Computed values

GGA-PBE predicts that CuMg2 (Fddd, No. 70) has an enthalpy of formation of -0.12 eV per atom. Measurements on it find a formation enthalpy of -28.8 kJ/mol (298 K). r2SCAN meta-GGA gives Ag7O8 (Fm-3m) an enthalpy of formation of -0.10 eV per atom. r2SCAN meta-GGA gives B4Os2Rh3Y2 (Fmmm, No. 69) an enthalpy of formation of -0.65 eV per atom. GGA-PBE gives Na2Se3Zr (C2/m, No. 12) an enthalpy of formation of -1.31 eV per atom. r2SCAN meta-GGA gives Ti2VMnOs4 (I4/mmm) an enthalpy of formation of -0.51 eV per atom. r2SCAN meta-GGA gives La2Ni3Pb2 (R-3m, No. 166) an enthalpy of formation of -0.33 eV per atom. r2SCAN+U+rVV10 predicts that H6MoO6Rh (R3, No. 146) has an enthalpy of formation of -1.22 eV per atom. r2SCAN+rVV10 gives KLiO5Si2 (P21, No. 4) an enthalpy of formation of -2.84 eV per atom. r2SCAN+rVV10 gives Ge2I5K (I4/mcm, No. 140) an enthalpy of formation of -0.60 eV per atom. GGA-PBE gives B2 PtSc (Pm-3m, No. 221) an enthalpy of formation of -1.22 eV per atom. Measurements on it find a formation enthalpy of -209.6 kJ/mol, or -1.086 eV/atom. r2SCAN+rVV10 gives Mg3MnO4 (Pm-3m) an enthalpy of formation of -2.72 eV per atom. r2SCAN+U gives CrO2 (Cmcm) an enthalpy of formation of -1.96 eV per atom. Measurements on CrO2 (P42/mnm) find a formation enthalpy of -139.2 kcal/mol (298 K). r2SCAN meta-GGA gives O6V2W (P-31m, No. 162) an enthalpy of formation of -2.52 eV per atom. r2SCAN+U gives IrMg2NiO6 (R3, No. 146) an enthalpy of formation of -1.80 eV per atom. r2SCAN meta-GGA predicts that Ca2LuO6Os (P21/c, No. 14) has an enthalpy of formation of -2.76 eV per atom. r2SCAN+rVV10 gives Cu2KNbS4 (Ama2, No. 40) an enthalpy of formation of -0.98 eV per atom. r2SCAN meta-GGA gives HfMg (Pm-3m, No. 221) an enthalpy of formation of 0.21 eV per atom. r2SCAN+rVV10 gives Au3Cs3Li2S4 (P2/m, No. 10) an enthalpy of formation of -0.98 eV per atom. GGA-PBE gives AgAsCsRh (P4/nmm, No. 129) an enthalpy of formation of -0.35 eV per atom. HSE06+D3 gives I4PdPt (R32, No. 155) an enthalpy of formation of -0.13 eV per atom. r2SCAN+rVV10 gives SbTe2 (C2/m, No. 12) an enthalpy of formation of -0.07 eV per atom. r2SCAN meta-GGA gives AlSiTi (Cmcm, No. 63) an enthalpy of formation of -0.50 eV per atom. r2SCAN meta-GGA predicts that AgBBaS3 (P-6, No. 174) has an enthalpy of formation of -1.09 eV per atom. r2SCAN meta-GGA predicts that BrEu2N (P63/mmc, No. 194) has an enthalpy of formation of -1.60 eV per atom.